{"formula": "nickel antimonide NiSb3", "sg": "No. 204", "case": "(110) biaxial strain, ε = -0.5%", "xc": "DFT (PBE)", "density [g/cm³]": 7.144, "mean distance to the nearest neighbour [Å]": 2.583, "shortest distance from Ni to its first shell of neighbours [Å]": 2.580, "longest distance from Ni to its first shell of neighbours [Å]": 2.592, "strain normal to the (110) plane [%]": 0.444}
{"formula": "potassium copper chloride K2CuCl4", "sg": "No. 123", "case": "in the unit cell of K2PdCl4", "xc": "r2SCAN meta-GGA", "remark": "doubtful", "mean electron effective mass [m_e]": 1.56}
{"formula": "CdZnO2", "sg": "Pmmm", "xc": "rev-vdW-DF2", "volume [Å³/atom]": 12.4}
{"formula": "niobium rhenium boride NbReB", "sg": "No. 69", "case": "+3% strain applied along the [001] axis", "xc": "DFT (PBE)", "lattice constant a [Å]": 4.798, "lattice constant b [Å]": 7.724, "lattice constant c [Å]": 8.249, "density [g/cm³]": 12.60, "mean distance to the nearest neighbour [Å]": 2.395, "shortest distance from Nb to its first shell of neighbours [Å]": 2.462}
{"formula": "Zr3Cu4Ga2", "sg": "P-62m", "xc": "SevenNet-0 (machine-learned potential)", "formation energy [eV/atom]": -0.33}
{"formula": "Cu6STeCl2", "sg": "No. 5", "xc": "PET-OMat-S (machine-learned potential)", "bulk modulus [GPa]": 63}
{"formula": "ZrTi6PtSi8", "sg": "Pm", "case": "+2.25% uniaxial strain along [001]", "xc": "rSCAN", "density of states within about 0.4 eV of the Fermi level [states/eV per atom]": 0.484}
{"formula": "scandium copper sulfide ScCuS2", "sg": "No. 156", "case": "uniaxial ε_[0001] = -2.4%, ε_⊥ = 0", "experiment": "unstrained ScCuS2 (P3m1): smallest direct gap 2.3 eV (optical absorption)", "xc": "DFT (PBE)", "calculated smallest direct gap [eV]": 1.499}
{"formula": "magnesium cadmium tungsten oxide Mg2CdWO6", "sg": "No. 44", "xc": "HSE06@PBE", "calculated band gap [eV]": 3.44}
{"formula": "GeScSbS4", "sg": "R3m", "xc": "rev-vdW-DF2", "volume [Å³/atom]": 22.2}
{"formula": "zinc-blende cadmium telluride", "sg": "No. 216", "case": "+1.2% strain applied along the [001] axis", "xc": "rSCAN", "lowest optical phonon at the zone centre (negative if imaginary) [cm⁻¹]": 135.7}
{"formula": "tungsten molybdenum sulfide WMo3S8", "sg": "No. 25", "case": "(001) biaxial strain, ε = +1.6%", "xc": "HSE06@PBE", "calculated band gap [eV]": 1.37}
{"formula": "indium cadmium tin oxide In2Cd3SnO8", "sg": "No. 8", "xc": "DFT (PBEsol)", "formation energy [eV/atom]": -1.36}
{"formula": "strontium calcium fluoride SrCa2F6", "sg": "No. 139", "case": "(001) biaxial strain, ε = +2%", "xc": "PET-MAD-S 1.6 (machine-learned potential)", "energy relative to the unstrained cell [meV/atom]": 5.851, "mean in-plane stress, positive in tension [GPa]": 3.175}
{"formula": "magnesium zinc zirconium oxide MgZnZr2O6", "sg": "No. 146", "xc": "mBJ", "hole mass (harmonic mean over directions) [m_e]": 2.291}
{"formula": "rock-salt tantalum carbide", "sg": "No. 225", "case": "(001) biaxial strain, ε = -3%", "xc": "r2SCAN+rVV10", "remark": "without LO-TO splitting", "highest zone-center phonon frequency [cm-1]": 647}